| formula | symmetry | case | method | remark | result | measured |
|---|---|---|---|---|---|---|
| C2H8ClN | C2/m | - | r²SCAN+D4 | - | formation enthalpy -0.37 eV/atom | - |
| MnRu2Ga | R-3m | -1.5% biaxial strain in the (10-10) plane | DFT-PBEsol | - | near-Fermi-level density of states (DOS, window half-width ≈ 0.4 eV) 0.442 states/eV per atom; highest spin magnetic moment among all atomic sites 2.469 Bohr magnetons; strain energy per atom 9.240 meV/atom; mean in-plane stress (negative in compression) -7.833 GPa | - |
| Fe2Ni12InGa | I4/mmm | - | PET-OMat-S (machine-learned potential) | - | C44 110.2 GPa; Poisson's ratio (Hill) 0.303; longitudinal wave speed c_L in a polycrystal 5.621 km s⁻¹; aggregate shear-wave velocity V_S 2.989 km s⁻¹; elastic-constant Debye temperature T_D 439.2 K | - |
| Rh5Co | P2/m | spins up-up-down | DFT-r2SCAN | - | magnetic moment 0.26 μB/atom | - |
| TiAu4 | I4/m | +2% biaxial strain in the (001) plane, other dimensions held | HSEsol | - | calculated VBM–CBM gap 0.00 eV | - |
| Y4Au3Zn | P4/mmm | -1% biaxial strain in the (001) plane | DFT-r2SCAN | - | near-Fermi-level density of states (DOS, window half-width ≈ 0.2 eV) 0.553 states/eV per atom; strain energy per atom 1.945 meV/atom; mean in-plane stress (negative in compression) -1.395 GPa | - |
| Pt3PdCo4 | P4mm | - | DFT-PBEsol | - | magnetic moment 1.07 μB/atom | - |
| Co2GaGe | Fm-3m | on the lattice of Co2AlGe | DFT-PBEsol | - | compression modulus 212 GPa | - |
| SnGe3Te4 | Pmmm | - | DFT-r2SCAN | - | atomic volume 28.0 Å³/atom | - |
| Na9PTe3 | Pm-3m | - | DFT-PBEsol | - | formation enthalpy -0.71 eV/atom | - |
| C17H22O5S | P1 | at 3 GPa | HSE06+D3(BJ) | - | calculated VBM–CBM gap 4.53 eV | - |
| Ti2ZrO6 | P-3m1 | - | DFT-r2SCAN | - | formation enthalpy -3.29 eV/atom | - |
| Au8AgSi2 | C2/m | - | BLYP | - | near-Fermi-level density of states (DOS, window half-width ≈ 0.4 eV) 0.289 states/eV per atom | - |
| TlNiAlF6 | P312 | - | DFT-r2SCAN | - | magnetic moment 0.22 μB/atom | - |
| V2Rh2In | I4/mmm | - | DFT-r2SCAN | - | near-Fermi-level density of states (DOS, window half-width ≈ 0.2 eV) 0.700 states/eV per atom | - |
| ZrCo2Ge3 | I4/mmm | - | DFT-PBEsol | - | atomic volume 14.9 Å³/atom | - |
| Ba2SrV2O8 | R-3m | - | DFT-r2SCAN | - | atomic volume 15.4 Å³/atom | - |
| Zr9Pd11 | I4/m | at 4 GPa | DFT-r2SCAN | - | atomic volume 18.0 Å³/atom | - |
| FeCl2F6 | R-3 | at 6 GPa | r²SCAN+D3(BJ) | - | magnetic moment 0.22 μB/atom | - |
| LiAlO2 | Aem2 | - | RPA@r²SCAN | - | energy difference ΔE with respect to the I-42d ordered configuration 90.36 meV/atom | - |
| NbZrSe2Te2 | Cm | - | rev-vdW-DF2 | - | atomic volume 25.5 Å³/atom | - |
| LaIrGa5 | P4/mmm | - | DFT-PBEsol | - | near-Fermi-level density of states (DOS, window half-width ≈ 0.2 eV) 0.309 states/eV per atom | - |
| iridium oxide | Pa-3 | +3% biaxial strain in the (001) plane | DFT-r2SCAN | - | atomic volume 10.1 Å³/atom | unstrained IrO2 (P42/mnm): volume = 10.68 Å³/atom (diffraction) |
| Ba2Cu6In | P-3m1 | - | WC | - | calculated VBM–CBM gap 0.00 eV | - |
| Al4Ni3Ag | P-4m2 | +1.6% uniaxial strain along [001] | SCAN+rVV10 | - | calculated VBM–CBM gap 0.00 eV | - |
| MgHgS2 | C2/c | - | MACE-MPA-0+D3(BJ) (machine-learned potential) | without LO-TO splitting | top zone-centre optical mode 370 cm-1 | - |
| Al5GaNP3As2 | Pm | - | r²SCAN+D3(BJ) | - | calculated VBM–CBM gap 0.56 eV | - |
| Ga7N2P2As3 | R3m | - | PET-MAD-S 1.6 (machine-learned potential) | - | atomic volume 18.6 Å³/atom | - |
| Se2F | C2/m | - | evGW0@r²SCAN | - | calculated VBM–CBM gap 0.83 eV | - |
| LaAg5Se4 | C2/m | +1.6% biaxial strain in the (100) plane | DFT-r2SCAN | - | atomic volume 24.9 Å³/atom | - |
| Mn4FePtNi4 | P4mm | +0.8% biaxial strain in the (001) plane | DFT-r2SCAN | - | magnetic moment 2.16 μB/atom | - |
| TiMoMn4 | F-43m | +0.8% biaxial strain in the (001) plane | DFT-r2SCAN | - | mass per unit volume 8.173 g/cc; mean nearest-neighbour distance 2.459 Å; distance from molybdenum to the closest atom in its first coordination shell 2.742 Å; d_max from Mo to its first coordination shell 2.884 Å; perpendicular strain ε_⊥ along the (001) normal -1.131 % | - |